Calculated properties

Crystal & Symmetry & Case & measured & Method & Remark & Result \\
\hline
CoPtSi$_{2}$ & Pmn2$_{1}$, no. 31 & - & - & r2SCAN meta-GGA & - & lattice constant a 3.427 Å; lattice constant b 5.261 Å; lattice constant c 5.907 Å; density 9.672 g/cm³; mean distance to the nearest neighbour 2.321 Å \\
La3Au3SbP2H3 & R3 & - & - & r2SCAN meta-GGA & - & lowest optical phonon at the zone centre (negative if imaginary) 50.88 cm⁻¹ \\
Ba$_{2}$CdAl$_{2}$O$_{6}$ & C2/m, no. 12 & - & - & HSE06 hybrid DFT & doubtful & hole mass (harmonic mean over directions) 1.428 m_e \\
TiAl & P21/m & - & - & HSE06 hybrid DFT & - & density of states within about 0.2 eV of the Fermi level 0.566 states/eV per atom \\
HfVInN & P$\bar{3}$m1, no. 164 & - & - & r2SCAN meta-GGA & - & density of states within about 0.2 eV of the Fermi level 0.418 states/eV per atom \\
SrCa$_{2}$Ga & P4/mmm, no. 123 & - & - & r2SCAN meta-GGA & - & theoretical band gap 0.0 eV \\
ordered In$_{0.2}$Ga$_{0.8}$P$_{0.2}$As$_{0.8}$ & R3m, no. 160 & +0.75% biaxial strain in the (0001) plane & - & DD-RSH-CAM & - & theoretical band gap 0.8 eV \\
CsAgLi$_{2}$Sn$_{2}$S$_{4}$ & Cm, no. 8 & on the lattice of CsKLi2Sn2S4 & - & PBE0 & - & theoretical smallest direct gap 2.753 eV \\
W$_{2}$MoPd & P4/mmm, no. 123 & - & - & r2SCAN meta-GGA & without LO-TO splitting & highest zone-center phonon 251 cm-1 \\
cubic double perovskite Sr$_{2}$IrNiO$_{6}$ & - & - & - & HSE06 hybrid DFT & - & magnetic moment 0.5 μB/atom \\
Mg$_{2}$NiN$_{2}$ & C2/m, no. 12 & +3% biaxial strain in the (001) plane & - & DFT (PBEsol) & - & density of states within about 0.2 eV of the Fermi level 0.216 states/eV per atom; energy relative to the unstrained cell 15.35 meV/atom; mean in-plane stress, positive in tension 6.655 GPa \\
chalcopyrite MgGeP$_{2}$ & - & -1% biaxial strain in the (100) plane & - & SevenNet-0 (machine-learned potential) & - & lowest optical phonon at the zone centre (negative if imaginary) 99.08 cm⁻¹ \\
ordered W$_{1.5}$Mo$_{1.5}$Al & R32, no. 155 & - & - & HSE06 hybrid DFT & - & density of states within about 0.2 eV of the Fermi level 0.360 states/eV per atom; shear modulus (Hill average) 146.9 GPa; Young's modulus (Hill average) 371.0 GPa; elastic constant C11 448.8 GPa; elastic constant C12 157.4 GPa; elastic constant C13 177.3 GPa \\
Sn2OBr2 & C2/m & - & - & HSE06+BSE & - & refractive index at 589 nm with excitons 2.732 \\
Mn & R-3m & +1% biaxial strain in the (0001) plane & - & HSE06 hybrid DFT & doubtful: the cell may not be fully relaxed & lowest optical phonon at the zone centre (negative if imaginary) -42.44 cm⁻¹ \\
AlN & R3m, no. 160 & at 2.5 GPa & AlN (P63mc) at ambient pressure: volume 10.43 Å³/atom (diffraction) & DFT (PBEsol) & - & volume 10 Å³/atom \\
LiVN$_{2}$ & I$\bar{4}$2d, no. 122 & - & - & PET-MAD-S 1.6 (machine-learned potential) & - & formation energy -1.0 eV/atom \\
InGa$_{2}$BSb$_{4}$ & Pm, no. 6 & +3% biaxial strain in the (001) plane & - & DFT (PBEsol) & - & energy relative to the unstrained cell 15.90 meV/atom; mean in-plane stress, positive in tension 3.007 GPa \\
CaZrB$_{4}$ & P6/mmm, no. 191 & - & - & revTPSS & - & formation energy -0.6 eV/atom \\
ordered GaP$_{0.2}$As$_{0.8}$ & I$\bar{4}$, no. 82 & - & - & DFT-LDA & - & formation energy -0.3 eV/atom \\
ZrRu4Si3 & P4/mmm & - & - & LDA (VWN) & - & density of states within about 0.2 eV of the Fermi level 0.241 states/eV per atom \\
zircon-type LuPO$_{4}$ & I4$_{1}$/amd, no. 141 & at 6 GPa & LuPO4 (I41/amd) at ambient pressure: refractive index 1.675 (at 589 nm, in the basal plane) & r2SCAN meta-GGA & - & lowest optical phonon at the zone centre (negative if imaginary) 93.05 cm⁻¹; mean electronic relative permittivity 3.202; long-wavelength refractive index (mean over directions) 1.789; birefringence (extraordinary less ordinary index) 0.086 \\
Nb$_{3}$CuAu$_{2}$Zn$_{6}$ & Cmmm, no. 65 & - & - & optB88-vdW & - & theoretical band gap 0.0 eV \\
ZrTi5O3 & P31m & - & - & SevenNet-0 (machine-learned potential) & - & volume 13 Å³/atom \\